1. hexagonal zinc monosulfide: GGA-PBE (remark: without LO-TO splitting) highest zone-center phonon 322 cm-1 [expt.: ZnS (F-43m): highest zone-centre phonon = 278 cm⁻¹ (at 16 K, by Raman scattering)]
2. Al2SeS (Pmn21, orthorhombic): GGA-PBE (remark: without LO-TO splitting) highest zone-center phonon 457 cm-1
3. PtCoSi (P63/mmc, hexagonal): SevenNet-l3i5 (machine-learned potential) (remark: without LO-TO splitting) highest zone-center phonon 369 cm-1
4. NiGaZn2 (P4/mmm, tetragonal): GGA-PBE (remark: without LO-TO splitting) highest zone-center phonon 216 cm-1